{"formula": "TiZr2Hf2O10", "sg": "R-3m", "xc": "SevenNet-l3i5 (machine-learned potential)", "volume [Å³ per atom]": 10.8}
{"formula": "MnS2", "sg": "Fd-3m", "case": "+1.5% uniaxial strain along [111]", "xc": "MACE-MPA-0 (machine-learned potential)", "volume [Å³ per atom]": 18.9, "measured": "unstrained MnS2 (Pa-3): volume = 18.76 Å³/atom (diffraction)"}
{"formula": "Sn5C7Si4", "sg": "P3m1", "xc": "LDA", "volume [Å³ per atom]": 14.2}
{"formula": "cubic gallium antimonide", "xc": "r2SCAN", "volume [Å³ per atom]": 28.9}
{"formula": "CdHgC2O6", "sg": "R-3", "case": "(0001)-plane biaxial strain: +4.5%", "xc": "PET-OMat-S+D3(BJ) (machine-learned potential)", "volume [Å³ per atom]": 12.4}
{"formula": "Si8CGe7", "sg": "C2", "xc": "PBEsol", "volume [Å³ per atom]": 19.6}
{"formula": "Zn3MgSb2S", "sg": "P4/mmm", "xc": "PBE", "volume [Å³ per atom]": 24.7}
{"formula": "α-sodium alanate", "case": "(001)-plane biaxial strain: -4.5%", "xc": "PBE+D3", "volume [Å³ per atom]": 10.5, "measured": "unstrained NaAlH4 (I41/a): volume = 11.92 Å³/atom (diffraction)"}
{"formula": "TaNbP2", "sg": "P4/mmm", "xc": "PET-OMat-S (machine-learned potential)", "volume [Å³ per atom]": 16.3}
{"formula": "ZnBe2F6", "sg": "C222", "xc": "SevenNet-l3i5 (machine-learned potential)", "volume [Å³ per atom]": 15.4}
{"formula": "AuCu3Cl4", "sg": "I4/mmm", "xc": "GFN1-xTB (tight binding)", "volume [Å³ per atom]": 18.2}
{"formula": "B20 ruthenium monosilicide", "xc": "PET-OMat-S (machine-learned potential)", "volume [Å³ per atom]": 13.3}
{"formula": "AlGa4P2As3", "sg": "R3m", "case": "(0001)-plane biaxial strain: -2.25%", "xc": "PBEsol", "volume [Å³ per atom]": 20.9}
{"formula": "Bi2O2Se (bismuth oxyselenide)", "sg": "I4/mmm", "case": "ε_[001] = -0.75%, uniaxial", "xc": "PBE", "volume [Å³ per atom]": 19.0, "measured": "unstrained Bi2O2Se (I4/mmm): volume = 18.49 Å³/atom (diffraction)"}
{"formula": "AlGa3N2As2", "sg": "P3m1", "case": "at 10 GPa", "xc": "PBE", "volume [Å³ per atom]": 15.7}
{"formula": "HfSnSr2O6", "sg": "P4/mmm", "xc": "MACE-MPA-0 (machine-learned potential)", "volume [Å³ per atom]": 14.0}
{"formula": "diamond (carbon)", "xc": "r2SCAN", "volume [Å³ per atom]": 5.6, "measured": "volume = 5.67 Å³/atom (323 K, diffraction)"}
{"formula": "YSc3Al2N6", "sg": "P3m1", "case": "P3m1 order with 8% unlike pairs", "xc": "r2SCAN", "volume [Å³ per atom]": 10.9}
{"formula": "Mo2WReO12", "sg": "Imm2", "xc": "LDA", "volume [Å³ per atom]": 13.4}
{"formula": "MnTiSr2O6", "sg": "P4/mmm", "case": "ε_[110] = +1.2%, uniaxial", "xc": "PBEsol", "remark": "not the ground state", "volume [Å³ per atom]": 11.4}
{"formula": "MgF2", "sg": "Pa-3", "xc": "r2SCAN", "volume [Å³ per atom]": 10.1, "measured": "MgF2 (P42/mnm): volume = 10.88 Å³/atom (diffraction)"}
{"formula": "Hf2Ti3C2N3", "sg": "Imm2", "xc": "MACE-MPA-0 (machine-learned potential)", "volume [Å³ per atom]": 10.7}
{"formula": "hexagonal dicobalt germanide", "sg": "P63/mmc", "case": "at 4.5 GPa", "xc": "MACE-MPA-0 (machine-learned potential)", "volume [Å³ per atom]": 11.4}
{"formula": "SnSi2CGe2", "sg": "P3m1", "xc": "PBEsol", "volume [Å³ per atom]": 19.0}
{"formula": "ZnMgO2", "sg": "P3m1", "case": "ε_[0001] = -3%, uniaxial", "xc": "rigid-ion Morse (force field)", "volume [Å³ per atom]": 11.7}
{"formula": "La5CoSb3", "sg": "P63/mcm", "xc": "PBE", "volume [Å³ per atom]": 30.1}
{"formula": "ZnPbS2", "sg": "R-3m", "xc": "PBEsol+D3(BJ)", "volume [Å³ per atom]": 19.6}
{"formula": "SrTiO3", "sg": "P4mm", "case": "at 3 GPa", "xc": "rigid-ion Morse (force field)", "volume [Å³ per atom]": 11.9, "measured": "SrTiO3 (Pm-3m) at ambient pressure: volume = 11.91 Å³/atom (diffraction)"}
{"formula": "Y2O3 (yttrium oxide)", "sg": "R-3c", "xc": "PBEsol", "volume [Å³ per atom]": 14.3, "measured": "Y2O3 (Ia-3): volume = 14.87 Å³/atom (diffraction)"}
{"formula": "Ba2TiSnO6", "sg": "P4mm", "case": "-0.5% biaxial strain in the (001) plane", "xc": "PBE", "volume [Å³ per atom]": 13.9}
{"formula": "GeZrO4", "sg": "P21/m", "case": "-2% uniaxial strain along [010]", "xc": "SevenNet-l3i5 (machine-learned potential)", "volume [Å³ per atom]": 11.8, "measured": "unstrained GeZrO4 (I41/a): volume = 10.41 Å³/atom (diffraction)"}
{"formula": "In2CoF4", "sg": "I4/mmm", "xc": "PBEsol", "volume [Å³ per atom]": 16.1}